Computed values

We ran HSE06 hybrid DFT on NaLi2MnCO7P [P-1, triclinic] and found that its maximum absolute local magnetic moment on Mn (atomic-sphere integration) is 4.17 μB.
We ran r2SCAN+rVV10 on C9H12N4O [P-1, triclinic] and found that its minimum H–N interatomic distance is 1.04 Å, its minimum C–H interatomic distance is 1.09 Å, its minimum C–N interatomic distance is 1.16 Å, its minimum C–O interatomic distance is 1.24 Å and its distance between nearest carbon atoms is 1.38 Å.
We ran r2SCAN meta-GGA on Y3Mg3Zn8 [Immm] and found that its bulk elastic modulus is 69 GPa.
When La2Co2O5 [Pnma] is calculated with r2SCAN+U, the shear modulus G is 38.4 GPa, the Young modulus is 104 GPa, the transverse contraction ratio is 0.35, the calculated density is 6.34 g cm⁻³, the bulk modulus is 114 GPa and the A^U is 0.52.
When Rb2PbCl4F2 [C2/m] is calculated with HSE06 hybrid DFT, the theoretical band gap is 3.08 eV.
We ran HSE06 hybrid DFT on Na5CrCl8 [Cmmm] and found that its theoretical band gap is 4.24 eV.
We ran r2SCAN+rVV10 on Y3La4CaSe8 [R-3m, rhombohedral] and found that its bare conduction-electron plasma energy Ep is 4.44 eV, its minimum unscreened ħω_p over polarizations is 4.37 eV, its position of the lowest plasmon resonance is 11.50 eV, its negative of the ratio of the real to the imaginary part of the permittivity at 633 nm is 0.46, its solar absorptance at zero transmittance is 42 % and its visible light transmission (VLT) through a 10 nm film is 72 %.
When AlPt8Fe2 [C2/m, monoclinic] is calculated with r2SCAN with spin–orbit coupling, the magnetic anisotropy energy density is 2.97 MJ/m³, the magnetic anisotropy energy (MAE) is 1.5 meV per magnetic atom, the magnetic anisotropy field HK is 12 T, the magnetic hardness parameter is 3.18, the theoretical (BH)_max is 73 kJ/m³ and the net spin magnetization is 0.61 T.
When In2CaSe4 [Cmcm, orthorhombic] is calculated with r2SCAN+rVV10, the absolute value of eQV_zz/h at the indium nucleus is 224 MHz and the highest-frequency In NQR line is 37.3 MHz.
We ran r2SCAN meta-GGA on PdSbAs2 [C2/m, monoclinic] and found that its average Bader volume per Pd atom is 19.1 Å³, its average Bader volume per Sb atom is 23.1 Å³ and its average Bader volume per As atom is 20.7 Å³.
We ran r2SCAN+U on V2TiCrO6 [R3, rhombohedral] and found that its in-plane electron effective mass m*ab is 16 m0.
We ran r2SCAN meta-GGA on SnPdSrGe2 [I4mm, tetragonal] and found that its Ge 4s orbital occupancy per atom is 1.6, its EF-referenced center of mass of the occupied Ge 4s partial DOS is -8.23 eV, its Ge 4p orbital occupancy per atom is 2.9 and its EF-referenced center of mass of the occupied Ge 4p partial DOS is -3.08 eV.
We ran r2SCAN meta-GGA on Tb2O3 [P-3m1] and found that its bulk elastic modulus is 155 GPa. Experiment gives Tb2O3 (C-type cubic bixbyite, Ia-3) a bulk modulus of 148 GPa (powder, 300 K, high-pressure XRD).
We ran r2SCAN meta-GGA on IrRb3H6 [Fm-3m, cubic] and found that its volume is 16.4 A^3/atom.
When PtNiO3 [R-3, rhombohedral] is calculated with r2SCAN+U, the E_hull is 10 meV/atom, the calculated density is 9.47 g cm⁻³ and the DFT+SOC formation energy is -0.935 eV per atom.
We ran r2SCAN+rVV10 on ReLa4Br5 [C2/m, monoclinic] and found that its avg. Bader charge (La) is 1.47 e, its avg. Bader charge (Re) is -2.08 e and its avg. Bader charge (Br) is -0.76 e.
We ran r2SCAN meta-GGA on RhCoSb2 [Pmma, orthorhombic] and found that its Vzz(Co) is 1.21 ×10²¹ V/m², its EFG asymmetry (Co) is 0.95, its absolute value of eQV_zz/h at the cobalt nucleus is 12.3 MHz, its highest-frequency Co NQR line is 2.38 MHz, its Vzz(Rh) is -6.91 ×10²¹ V/m² and its EFG asymmetry (Rh) is 0.07.
We ran r2SCAN meta-GGA on Pd8Au2Al [C2/m] and found that its intensity reflection coefficient at 450 nm is 58 %, its intensity reflection coefficient at 550 nm is 63 %, its intensity reflection coefficient at 633 nm is 66 % and its intensity reflection coefficient at 650 nm is 66 %.
When K4CoP2S8 [P-1] is calculated with r2SCAN+rVV10, the effective mass of electrons is 8.70 m0.
When Cu4Y3Ca [R-3m, rhombohedral] is calculated with r2SCAN meta-GGA, the avg. Bader charge (Ca) is 1.27 e, the avg. Bader charge (Y) is 1.51 e and the avg. Bader charge (Cu) is -1.45 e.
When ScBiTl2S4 [P2/m, monoclinic] is calculated with r2SCAN+rVV10, the volume is 24.9 A^3/atom.
We ran r2SCAN+rVV10 on RbAuSe2S [C2/c] and found that its electron DOS effective mass is 1.3 m0, its effective density of states at the conduction band edge at 300 K is 3.7e+19 cm^-3, its gap to the next-higher conduction band is 0.35 eV, its hole eff. mass is 0.78 m0, its hole DOS effective mass is 1.3 m0 and its NV (300 K) is 3.7e+19 cm^-3.
We ran r2SCAN+U shifted to the HSE06 gap on NiTiMoO6 [P42nm] and found that its theoretical onset energy in excess of the band gap Eg is 0.20 eV, its E_onset (direct absorption, α = 10/μm) is 3.01 eV, its optical absorption coefficient for vertical transitions at a wavelength of 589 nm is 0.00 per μm and its photovoltaic efficiency limit of a 0.5 μm film from direct optical transitions is 6.3 %.
We ran r2SCAN with spin–orbit coupling on C4H10N2O10Zn [C2/c, monoclinic] and found that its valence-band spin-splitting energy is 0.00 meV, its linear-in-k valence-band spin-splitting parameter is 0.00 eV Å, its spin splitting ΔCB is 0.00 meV and its linear spin-splitting coefficient of the conduction band is 0.00 eV Å.